Computed values

formula, space group, system, theory, remark, result, experimental value
CsCuS, Cmcm, -, r²SCAN+rVV10, -, shear modulus 6 GPa; Young's modulus 18 GPa, -
cubic antiperovskite manganese copper nitride, -, -, DFT-r2SCAN, -, "gain of a non-collinear order over the lowest collinear one 44.8 meV per magnetic atom; gain of a non-collinear order with the crystal held 43.0 meV per magnetic atom; gain of a non-coplanar order over the lowest flat or collinear one 13.5 meV per magnetic atom; gain of the lowest order found, collinear or not, over the try's own 44.8 meV per magnetic atom; angle between the nearest spins that lie on no one line 85 °; net moment per magnetic atom with spins free to turn 2.10 μB", -
AsSbSn3, "P6_3/mmc, No. 194", -, r²SCAN+rVV10, -, net magnetic moment 0.0 μB per atom, -
CuTe (copper(II) telluride), "P-3m1, No. 164", NM calculation, r²SCAN+rVV10, -, volume 24 Å³ per atom, CuTe (Pmmn): volume 21.37 Å³/atom (diffraction)
Nb2O5Si, "P-1, No. 2", -, DFT-r2SCAN, -, calculated least direct gap 0.74 eV, -
(001) ordered Sn0.5Ge0.5Te surface, "Pm, No. 6", -, r²SCAN+rVV10, -, surface energy 0.3 J/m², -
cubic perovskite strontium chromite, -, -, constrained RPA (on r²SCAN's bands without spin), -, Hund's coupling J in the frontier d bands by constrained RPA 0.43 eV; ratio of the cost of moving an electron between two ions to its orbitals' spread by hopping 0.94; ratio U/W of the frontier d bands by constrained RPA 1.37; repulsion U in the frontier d bands by constrained RPA 3.2 eV, -
BeORu2, "P3m1, No. 156", -, DFT-r2SCAN, -, volume 10 Å³ per atom, -
Au2Cu2O3, "I4_1/amd, No. 141", -, r²SCAN+rVV10, -, shear modulus 27.6 GPa; Young's modulus 77.9 GPa, -
Bi2CaO8Sn, "P2, No. 3", -, DFT-r2SCAN, -, volume 13 Å³ per atom, -
Cu2P2O7, P-1, -, r²SCAN+rVV10, -, bulk modulus 79 GPa, -
α-GeSe, Pnma, -, r²SCAN+rVV10, -, volume 24 Å³ per atom, volume 22.57 Å³/atom (diffraction)
LaMnSnO5, P31m, -, r²SCAN+U, -, calculated band gap 1.9 eV, -
MgZrO3 (magnesium zirconate), "R-3, No. 148", -, DFT-r2SCAN, -, volume 12 Å³ per atom, -
KAg2F6, P4/m, -, DFT-r2SCAN, -, formation energy -1.7 eV per atom, -
BiLaO10Y4, "P-1, No. 2", NM calculation, r²SCAN+rVV10, -, density 6.18 g/cm³; cohesive energy 6.55 eV/atom, -
SiSn2, "P-1, No. 2", -, DFT-r2SCAN, -, density 4.87 g/cm³; energy above competing phases 70 meV/atom; cohesive energy 3.66 eV/atom; states at Fermi level 0.02 per eV per atom, -
(13-41) AsSb3Th3 surface, "R3c, No. 161", -, r²SCAN+rVV10, may be polar, surface energy 1.2 J/m², -
HoMnPS, "Cmc2_1, No. 36", -, r²SCAN+rVV10, -, volume 21 Å³ per atom, -
GaN5NaScZr2, "P3m1, No. 156", -, DFT-r2SCAN, -, shear modulus 96 GPa; Young's modulus 238 GPa, -
Cu4WO5, Cm, -, DFT-r2SCAN, -, volume 13 Å³ per atom, -
K4FeTe3, P1, -, DFT-HSE06, -, volume 39 Å³ per atom, -
As3CoCuMgZn2, "C2/m, No. 12", -, r²SCAN+rVV10, -, net magnetic moment 0.0 μB per atom, -
NaEuNb2O6, Fm-3m, -, DFT-r2SCAN, -, bulk modulus 199 GPa, -